Simulation summary

Task: estimate the PBE result for Ta$_2$WC$_3$ in C2/m (at 5 GPa).
Answer: N(E) within ~0.4 eV of E$_F$ 0.352 states/eV per atom

Q: What does PET-OMAD-S (machine-learned potential) give for MgZr2N3Cl in P4/mmm (remark: without LO-TO splitting)?
A: The highest-frequency Γ mode without LO–TO splitting is 657 1/cm.

Task: estimate the PBEsol result for half-Heusler MgAuSn in F$\bar{4}$3m (+2.4% uniaxial strain along [110], other dimensions held).
Answer: calculated bandgap energy 0.00 eV

Q: What does r2SCAN give for NbWGeSi$_3$ in Cm?
A: The ΔH$_f$ is -0.29 eV atom⁻¹.

Experimentally, SiO2 (amorphous) has an electron mass of 0.5 m_e (film, tunnelling effective mass, thermally grown thin oxide, Fowler-Nordheim tunnelling).
Task: estimate the LDA result for β-quartz SiO$_2$ (at 5 GPa).
Answer: conduction-band effective mass 0.60 m₀

Q: What does PBE give for CoMo$_3$ in R$\bar{3}$m (remark: not the ground state)?
A: The ΔH$_f$ is 0.21 eV atom⁻¹.

Experimentally, Ni2MnSn (Fm-3m) has a saturation moment per atom of 1 μB (L2_1 Heusler, 3 K, SQUID M(H) extrapolated from 7 T).
Task: estimate the PBE result for Heusler Ni2MnSn in Fm-3m.
Answer: magnetization M 1.01 μB/atom

Task: estimate the PBE result for Co$_2$ZnSn in P4/mmm (spins ferromagnetic).
Answer: volume 13.6 Å³/atom